formula  space group  case  theory  remark  result  lab value
dibarium nitride (Ba₂N)  R-3m, #166  -  PBEsol  doubtful  formation energy -0.5 eV/atom  -
VCo4Ni3Si4  Pm  -  PBEsol  -  density 7.420 g/cm³; mean distance to the nearest neighbour 2.303 Å; lattice constant a 4.922 Å; lattice constant b 3.653 Å; lattice constant c 7.173 Å; β of the conventional cell 93.61 °  -
NiZrO₃  R-3, #148  -  PBEsol  -  density 5.920 g/cm³; mean distance to the nearest neighbour 2.036 Å; lattice constant a 5.298 Å; lattice constant c 13.70 Å; mean distance from the Ni site to its 6 nearest neighbours 2.074 Å  -
Hg2SeS  P-4m2  -3.6% biaxial strain in the (100) plane  LDA  -  energy relative to the unstrained cell 17.68 meV/atom; mean in-plane stress, positive in tension -2.941 GPa  -
NaCl-type tin monoselenide  -  -  PBEsol  without LO-TO splitting  highest zone-center phonon frequency 40 cm-1  -
ordered chalcopyrite zinc tin phosphide  -  -  PBE  -  volume 23 Å³/atom  -
AuCuAl2O4  P-6m2  -  SevenNet-l3i5 (machine-learned potential)  -  formation energy -2.0 eV/atom  -
PbZrO3  P4mm  +2% biaxial strain in the (001) plane  r2SCAN+rVV10  -  mean electron effective mass 0.34 m_e  -
wurtzite GaAs  P63mc  -  PBE+D3  -  bulk modulus 67 GPa  GaAs (F-43m): bulk modulus = 74.8 GPa
ordered Ge₀.₂Si₀.₈C  I-4m2, #119  -  PET-MAD-S 1.6+D3(BJ) (machine-learned potential)  -  bulk modulus 206 GPa  -
Ga5AlP6  P3m1  +4.5% shear strain between [0001] and [1-100]  PBEsol  doubtful: the result may have an error that comes from the set-up or the analysis  hole mass (harmonic mean over directions) 0.235 m_e  -
Cd₃In₂GeO₈  Cm, #8  -3% uniaxial strain along [100], other dimensions held  MACE-MPA-0 (machine-learned potential)  -  energy relative to the unstrained cell 8.518 meV/atom; uniaxial stress, positive in tension -6.403 GPa  -
Rh2Co4Ni  Imm2  -0.8% biaxial strain in the (100) plane  PBE  -  lattice constant a 2.609 Å; lattice constant b 3.561 Å; lattice constant c 17.86 Å; density 10.01 g/cm³; mean distance to the nearest neighbour 2.449 Å; shortest distance from Ni to its first shell of neighbours 2.427 Å  -
bismuth(III) sulfide (Bi₂S₃)  R-3m, #166  -  r2SCAN+D3(BJ)  -  lowest optical phonon at the zone centre (negative if imaginary) 41.32 cm⁻¹  -
CuAu-ordered GaAlAs2  P-4m2  -  PBE  doubtful  static dielectric constant 14  -
TiVC2  R-3m  -3% biaxial strain in the (11-20) plane  PBE  doubtful  energy relative to the unstrained cell 34.87 meV/atom  -